Computed values

| crystal | space group | system | method | remark | result | experiment |
|---|---|---|---|---|---|---|
| Zr3C2N | P63/mcm | - | PET-OMat-S (machine-learned potential) | - | bulk elastic modulus 225 GPa | - |
| tetragonal NiO | P42/mnm | - | DFT (PBE) | - | net magnetization 0.92 Bohr magnetons per atom | - |
| orthorhombic ordered Ti0.5Hf0.5 | Pmm2 | with the lattice vectors of TiNb | r2SCAN meta-GGA | - | calculated E_gap 0.00 eV | - |
| In2PCl | P-6m2 | - | rev-vdW-DF2 | - | a 4.182 angstrom; c 17.83 angstrom; theoretical density 3.640 g/cm³; mean nearest-neighbor separation 2.666 angstrom | - |
| CsGe | Cmcm | - | SevenNet-0 (machine-learned potential) | - | cell volume per atom 40.7 Å3/atom | CsGe (P-43n): volume = 39.77 Å³/atom (296 K, diffraction) |
| hexagonal Pb5HgS6 | P-6m2 | - | r2SCAN meta-GGA | - | hole conductivity effective mass (directional harmonic mean) 0.272 m₀ | - |
| Sr2BiNbO6 | P4/mmm | - | MACE-MPA-0 (machine-learned potential) | - | cell volume per atom 15.6 Å3/atom | - |
| trigonal ZrSSe | P3m1 | - | HSE06 hybrid DFT | - | calculated E_gap 1.11 eV | ZrSSe (alloy, P-3m1): band gap = 1.32 eV (optical absorption) |
| tetragonal NbAs | I41md | under biaxial strain of +2% in the (001) plane | DFT (PBEsol) | without LO-TO splitting | top zone-centre optical mode 253 cm⁻¹ | NbAs (I41md): highest zone-centre phonon = 268 cm⁻¹ (at room temperature, by Raman spectroscopy, on a single crystal) |
| cubic perovskite CsCdF3 | - | under biaxial strain of +1% in the (111) plane | DFT (PBE) | - | strain energy 0.915 meV atom⁻¹; mean in-plane stress σ_∥ (positive = tensile) 0.819 GPa | - |
| fcc Au | - | - | r2SCAN meta-GGA | - | polycrystalline transverse sound velocity 0.992 km/s; Debye temperature Θ_D from the average sound velocity 129.4 K | transverse speed of sound = 1200 m/s (293 K, hard-drawn), Debye temperature = 175 K (from electrical resistivity) |
| rhombohedral Mg2GeSiO6 | R3 | - | DFT (PBEsol) | - | hole conductivity effective mass (directional harmonic mean) 2.223 m₀ | - |
| monoclinic Pt5Ni3Ge2Si6 | Pm | +0.75% [100] uniaxial strain | DFT (PBE) | - | a 8.160 angstrom; cell length b 3.558 angstrom; c 8.123 angstrom; theoretical density 10.35 g/cm³; mean nearest-neighbor separation 2.384 angstrom; shortest Ge–X distance (X in the first shell) 2.444 angstrom | - |
| trigonal ZrGeO4 | P321 | at a pressure of 0.5 GPa | r2SCAN meta-GGA | doubtful | hole conductivity effective mass (directional harmonic mean) 6.335 m₀ | - |
| L12 AgPt3 | Pm-3m | -4.5% [001] uniaxial strain | r2SCAN meta-GGA | - | density of states within about 0.2 eV of the Fermi energy 0.842 states/eV per atom; ⟨v_F⟩ 4.394 10⁵ m/s; strain energy 9.867 meV atom⁻¹; uniaxial stress (tension positive) -4.045 GPa | - |
| 2H-SnS2 | P-3m1 | +1.6% biaxial strain in the (0001) plane | BLYP+D3(BJ) | doubtful: it relaxed to a cell whose proportions differ from the given one's by over 8% | calculated minimum direct band gap 0.435 eV | unstrained SnS2 (CdI2 type (C6), P-3m1): smallest direct gap = 2.88 eV (direct transition, optical absorption) |
| MnGa | Pm-3m | - | DFT-LDA | not the ground state | density of states within about 0.4 eV of the Fermi energy 1.420 states/eV per atom; maximum local spin moment 2.753 Bohr magnetons | - |
| tetragonal PbSnSSe | P4/mmm | - | SCAN | - | calculated E_gap 0.00 eV | - |
| trigonal ordered Ge0.75Si0.25 | P3m1 | sheared by +6.75% between the [0001] and [11-20] axes | Tersoff (force field) | - | min. optical phonon freq. at Γ (imag. as negative) 112.4 cm⁻¹ | - |
| monoclinic RbKDy2S4 | C2/m | under biaxial strain of -2% in the (001) plane | DFT (PBE) | - | net magnetization 1.25 Bohr magnetons per atom | - |
| trigonal CaCd2P2 | P-3m1 | under biaxial strain of +1% in the (0001) plane | PBE+D3 | - | hole conductivity effective mass (directional harmonic mean) 0.377 m₀ | - |
| BaPbHf2O6 | Amm2 | - | DFT (PBEsol) | doubtful | hole conductivity effective mass (directional harmonic mean) 1.601 m₀ | - |
| ZnGaAl | R-3m | - | PET-OMat-S (machine-learned potential) | without LO-TO splitting | top zone-centre optical mode 237 cm⁻¹ | - |
| orthorhombic SrCaTiSnO6 | Pmmm | at a pressure of 2.5 GPa | DFT (PBE) | doubtful | m_e* 1.83 m₀ | - |